First-principles data

crystal  symmetry  case  functional  remark  result  measured
L12 ScGa3  Pm-3m  -  r2SCAN  -  wavenumber of the lowest-lying optical phonon at the Brillouin zone centre (negative if imaginary) 127.3 cm-1  -
HfO2  P42/nmc  -  rVV10  -  volume per atom 11.4 Å3/atom  HfO2 (P21/c): volume = 11.53 Å³/atom (diffraction)
CaBi3  Pm-3m  -  rSCAN  doubtful  density of states within about 0.2 eV of the Fermi energy 0.443 states/eV per atom; average Fermi velocity 10.15 10⁵ m/s  -
bismuth tellurochloride  -  two-dimensional (2D) nanosheet, uniaxial ε = -0.8% along the shortest lattice translation  HSE06+D3(BJ)  doubtful  EA 3.80 eV  -
InAl3O6  R3  +3% biaxial strain in the (11-20) plane  PBEsol  -  c-axis lattice parameter 13.72 Å; density ρ 4.916 g/cc; mean nearest-neighbour (NN) spacing 1.907 Å; shortest O nearest-neighbour distance 1.863 Å; maximum distance from O to its first-shell neighbors 2.100 Å; (11-20) out-of-plane strain -1.992 %  -
zirconium germanate  #119  -  SCAN  -  volume per atom 12.4 Å3/atom  ZrGeO4 (I41/a): volume = 10.41 Å³/atom (diffraction)
layered lithium niobite  -  +2% biaxial strain parallel to (11-20)  optB88-vdW  -  effective mass of electrons 1.42 mₑ  -
SnHfNi2O6  #146  -  RPBE  -  volume per atom 11.9 Å3/atom  -